Calculated properties

At the TASK level, ordered RbCuS$_{0.5}$Se$_{0.5}$ in Amm2 shows a calculated band-gap energy of 2.3 eV.
According to WC, NaFeS$_3$ in R-3 ((0001) in-plane biaxial strain of +2%) has a calculated band-gap energy of 0.0 eV.
According to HSE, CaIn$_2$Ga$_2$ in P-3m1 has a calculated band-gap energy of 0.0 eV.
At the B1WC level, HfOSe in P4/nmm shows a calculated band-gap energy of 1.8 eV.
At the HISS level, CdZn3Se3Te in P3m1 shows a calculated band-gap energy of 1.1 eV.
At the r2SCANh level, InGa$_5$N$_6$ in P3m1 shows a calculated band-gap energy of 1.9 eV.
At the LDA level, NaBaSb in P4/nmm shows a calculated band-gap energy of 0.4 eV.
According to HSE, InTlSe$_2$ in R3m has a calculated band-gap energy of 0.0 eV. In experiments on InTlSe2 (I4/mcm), the band gap is 1.12 eV (thermal gap from electrical transport).
At the TASK level, SrPbO2 in Pmmn shows a calculated band-gap energy of 1.9 eV.
According to PBEsol+U, Sr3Zn3BiAs2H3 in R3 has a calculated band-gap energy of 1.1 eV.
At the GGA-PBEsol level, Ta2TiNb3 in R-3m shows a calculated band-gap energy of 0.0 eV.
According to GGA-PBEsol, WPdPt in Cmcm (+2.4% biaxial strain in the (100) plane) has a calculated band-gap energy of 0.0 eV.
According to HSE, ordered Hf$_{0.5}$Ti$_{0.5}$SiO$_4$ in C222 has a calculated band-gap energy of 4.0 eV.
According to HSE, BaLaNi2P2 in P-3m1 (on the lattice of BaLaNi2As2) has a calculated band-gap energy of 0.0 eV.
At the WC+SOC level, HfTaIn$_4$ in P4/mmm ((001) in-plane biaxial strain of +2%) shows a calculated band-gap energy of 0.0 eV.
At the HLE16 level, PbTa$_2$O$_6$ in P4/mmm (uniaxial [001] strain of +1.5%) shows a calculated band-gap energy of 1.9 eV.